First-principles data

With GGA-PBEsol, we obtain for antiperovskite Ca3PbO [Pm-3m] a volume of 22 Å³ per atom. Experimentally, it has a volume of 22.77 Å³/atom (diffraction). Calculations on MoAl [#65] with GGA-PBEsol (remark: without LO-TO splitting) yield a top optical phonon of 366 cm⁻¹.